Calculated properties

| Crystal | Symmetry | Case | experiment | Method | Remark | Result |
|---|---|---|---|---|---|---|
| Al2Ag3Au3 | #189 | - | - | hybrid DFT (HSE06) | doubtful: it includes the strain energy of another functional's geometry | E_f -0.2 eV atom⁻¹ |
| Cu2ThBa2S5 | #12 | - | band gap = 1.86 eV (single crystal, single-crystal optical measurement) | PBE0 | - | calculated width of the largest electronic gap close to E_F 2.561 eV; calculated energy gap between occupied and unoccupied states 2.561 eV |
| Ru4VSc3(110) | #123 | slab thickness = 10.9 Å | - | PET-OMat-S (machine-learned potential) | - | surface energy per unit area 1.9 J/m² |
| AlNb6Si2C3 | #63 | - | - | MACE-MPA-0 (machine-learned potential) | - | Voigt–Reuss–Hill shear modulus 82.10 GPa; E_VRH 212.3 GPa; highest Gamma-point phonon wavenumber of the calculated cell 540.7 cm⁻¹; Nb2AlC–Nb2SiC mixing energy (P63/mmc endmembers as reference) 19.95 meV per atom; Hill-averaged Poisson ratio 0.293; longitudinal sound velocity v_l (polycrystalline) 6.521 km/s |
| Y2Cr2CoAl | C2/m | - | - | DFT (r2SCAN) | - | mean density of states in a window of roughly ±0.4 eV centred on E_F 1.052 states/eV per atom |
| Ga3Pt4Sr2Si | #21 | Ge atom occupying a Ga lattice site (4-fold site), site fraction 1/9 | - | DFT (LDA) | - | mean density of states in a window of roughly ±0.4 eV centred on E_F 0.444 states/eV per atom |
| MnNi3S4 | P-43m | Sb substituting for Mn, 1 in 4 | - | DFT (r2SCAN) | - | a 5.103 Å; mean dopant–neighbour distance over the 4 closest atoms 2.473 Å; relative change in volume per atom -0.248 % |
| Zn8S5SeTe2 | P3m1 | neutral Zn vacancy (site 3 of 8), 48-atom cell | - | optB86b-vdW | doubtful | total spin moment per cell 0.257 μ_B; maximum local spin moment 0.044 μ_B |
| SnCdPb2Se4 | #160 | - | - | PET-OMAD-S (machine-learned potential) | - | Voigt–Reuss–Hill shear modulus 20.51 GPa; E_VRH 54.63 GPa; elastic constant C11 78.73 GPa; elastic constant C12 40.18 GPa; elastic constant C13 44.13 GPa; elastic constant C33 71.89 GPa |
| Ag2CuAl | C2/m | - | - | hybrid DFT (HSE06) | - | calculated E_gap 0.0 eV |
| Rh11PtNb4 | #139 | - | - | AM05 | doubtful: the average over energy may be far from the value at the Fermi level itself, and can even change the other way | mean density of states in a window of roughly ±0.4 eV centred on E_F 0.624 states/eV per atom |
| MoV2Ge6 | #21 | - | - | DFT-PBEsol | - | a 4.777 Å; lattice parameter b 8.275 Å; length of lattice vector c 6.577 Å; density 8.093 g/cm^3; ⟨d_NN⟩ 2.576 Å; shortest interatomic distance 2.562 Å |